[r2SCAN] CaFe2As2 (I4/mmm): ρ = 5.39 g/cm³, E_hull (compound itself excluded from the hull) = 7 meV per atom, atomisation energy per atom = 4.01 eV atom⁻¹, N(EF) = 0.11 per eV per atom
[r²SCAN+rVV10, harmonic] tetragonal BaSnSb2 (I4/mcm): r2SCAN+vdW rms vibrational amplitude of Sn per Cartesian direction at 298 K = 0.1137 angstrom
[the Boltzmann equation for a metal (on r²SCAN's electron-phonon coupling, with PBEsol's spin-orbit correction)] orthorhombic LiPd8Sb2 (Immm): electron λ_mfp (300 K, r2SCAN, any SOC correction applied) = 15.4 nm, resistivity due to electron-phonon scattering at 300 K = 11.66 uOhm cm, electrical resistivity of a square nanowire 8 nm wide at 300 K (r2SCAN, with any SOC correction) = 21.8 uOhm cm, electron transport relaxation time τtr at 300 K (Drude model, r2SCAN, incl. any SOC correction) = 22.4 fs, ratio of worst-direction to best-direction resistivity in r2SCAN, after any SOC correction = 1.79, electrical resistivity due to phonon scattering at 300 K in the direction of highest conductivity (r²SCAN plus any spin-orbit coupling correction) = 9.07 uOhm cm
[r²SCAN0] FeSi-type RuGe: theoretical energy gap = 1.36 eV [expt.: band gap 0.15 eV (B20 cubic, ceramic, electrical resistivity)]
[r2SCAN] wurtzite beryllium selenide: average volume per atom = 17.2 Å^3/atom
[r²SCAN, for the best-conducting or the mean polarisation] monoclinic ordered Hf0.5Zr2.5N2 (C2/m) (remark: above a zero of ε1 at 1.42 eV that is too damped to count): lowest plasmon resonance energy (max-conductivity or avg. polarization) = 15.63 eV
[G₀W₀@r²SCAN, with spin-orbit coupling where it matters, at 300 K] rhombohedral LuBi3O6 (R-3): m*_DOS (holes, G0W0) = 10.51 mₑ
[r²SCAN+rVV10] Mg2ScCr3S8 (R-3m): average volume per atom = 19.3 Å^3/atom
[r2SCAN] orthorhombic ThAl4Si2 (Cmmm): a* − b* = -0.3
[r²SCANh] rhombohedral Sc3GaO6 (R-3): high-frequency dielectric constant = 3.97, frequency of the lowest Γ-point optical mode = 151 cm-1, top of the phonon spectrum at Γ with the LO–TO correction applied = 739 cm-1
[r2SCAN] tetragonal Zn3BeSe4 (102) (I-42m): ionization potential (IP) = 6.04 eV
[HSE06+D3] trigonal silicon diselenide (P-3m1): theoretical minimum direct energy gap = 1.91 eV, ρ = 5.11 g/cm³, E_hull (compound itself excluded from the hull) = 53 meV per atom [expt.: SiSe2 (phase not stated): density 3.665 g/cm³]
[HSE06] triclinic Au4Mo5O17 (P-1), no spin: theoretical energy gap = 2.30 eV
[r2SCAN] NiPdTe (P4/nmm): theoretical energy gap = 0.00 eV
[LDA] rhombohedral K2Ba2Pt (R-3m): spin-fluctuation repulsion μs = 0.20
[linear response in r²SCAN] orthorhombic Ti3CAs (Cmcm): λep = 0.30
[BSE on r²SCAN] ilmenite-type magnesium titanate: oxygen K-edge XANES linear dichroic signal = 1.22 Mb, BSE depth of the lowest-energy O K-edge XAS peak below the CBM = 2.1 eV
[r2SCAN] monoclinic manganese thiochromite (C2/m): shear modulus = 45 GPa, elastic modulus = 112 GPa
[r2SCAN] tetragonal In2GeTe (I-42d): electron-phonon coupling strength calculated with r2SCAN at a hole concentration of 0.05 per atom = 0.318, ω_log (r2SCAN, 0.05 holes/atom) = 9.4 meV, Tc (anisotropic, r2SCAN, 0.05 holes/atom) = 0.0 K, superconducting critical temperature Tc at a hole concentration of 0.05 per atom in r2SCAN = 0.0 K
[r²SCAN+rVV10] Cu2MgSiS4 (I-42m): average volume per atom = 18.4 Å^3/atom [expt.: Cu2MgSiS4 (Pmn21): volume 18.83 Å³/atom (293 K, diffraction)]
[r2SCAN] cubic Zr4Rh7Ge6 (Im-3m): ρ = 9.32 g/cm³, E_hull (compound itself excluded from the hull) = -31 meV per atom, atomisation energy per atom = 5.86 eV atom⁻¹, N(EF) = 0.31 per eV per atom
[r2SCAN] pyrite-type GeN2: maximum directional lattice thermal conductivity at 300 K from the Boltzmann transport equation with r2SCAN = 77.24 W/m-K
[Meep, on r²SCAN+rVV10] simple cubic phosphorus: wire-grid polarizer extinction ratio at 248 nm = 20.4 dB, transmittance of the wire-grid polariser at a wavelength of 248 nm = 56 %
[r2SCAN] rhombohedral Ga6MoO12 (R-3): theoretical energy gap = 2.70 eV